H4Li2Pd [I4/mmm], +1.5% isotropic strain within the (001) plane by PBEsol => atomic volume 9.4 Å³ per atom
Sn3GeO4 [Cm] by rev-vdW-DF2 => minimum first-shell distance around O 2.009 Å, d_max from O to its first coordination shell 2.274 Å
NbS3Se3Sn2 [P3m1], -1.5% isotropic strain within the (0001) plane by r2SCAN+rVV10 => N(EF) 0.263 states/eV per atom
Ga3InSe4 [P3m1], -0.5% isotropic strain within the (0001) plane by PBE+D3(BJ) => atomic volume 25.4 Å³ per atom
Ba2O6SnTi [Pmm2], +1% isotropic strain within the (010) plane by PBEsol (remark: doubtful) => harmonic mean of the directional hole effective masses 1.083 m₀
CGe3 [P3m1], applied [11-20]–[1-100] shear of +3.38% by PBE => mean distance to the closest neighbouring atom 2.163 Å, minimum first-shell distance around C 2.007 Å, d_max from C to its first coordination shell 2.228 Å
SrZn3O4 [R-3m] by LDA => computed electronic band gap 1.39 eV
tetradymite-type Sb2SeTe2, +3% uniaxial strain parallel to [11-20] by LDA (remark: without LO-TO splitting) => ω_max(Γ) 176 cm-1 [expt.: unstrained Sb2SeTe2 (rhombohedral tetradymite-type, R-3m): highest zone-centre phonon 168 cm⁻¹ (300 K, polarised micro-Raman)]
orthorhombic nickel germanide by PW91 => electronic DOS in a window of about ±0.4 eV centered on the Fermi energy 0.313 states/eV per atom
AuBiH4 [Cmmm], at 3 gigapascals by PBE+D3(BJ) => electronic DOS in a window of about ±0.2 eV centered on the Fermi energy 0.226 states/eV per atom
ZrS (zirconium monosulfide) [P4/nmm] by PBEsol => electronic DOS in a window of about ±0.2 eV centered on the Fermi energy 0.586 states/eV per atom, average electron speed at the Fermi level 5.777 10⁵ m/s
AsGa6N5 [P31m] by r2SCAN+rVV10 => computed minimum vertical band gap 1.176 eV
NaMgP [P4/nmm] by PBEsol => C33 74.25 GPa, C44 16.95 GPa, Poisson's ratio (Voigt–Reuss–Hill average) 0.253, longitudinal sound velocity vl (polycrystalline) 5.880 km s⁻¹, speed of sound (shear waves, polycrystal) 3.384 km s⁻¹, Debye temperature from elastic constants 404.9 K
AlCu2GaO4 [P-3m1], -0.5% uniaxial strain parallel to [11-20] by PBEsol (remark: without LO-TO splitting) => ω_max(Γ) 776 cm-1
Co5Ru [P2/m], +1% uniaxial strain parallel to [010] by LDA => net spin moment 1.25 μ_B/atom
MoN2Nb [P3m1], at 2 gigapascals by PBEsol => electronic DOS in a window of about ±0.2 eV centered on the Fermi energy 0.605 states/eV per atom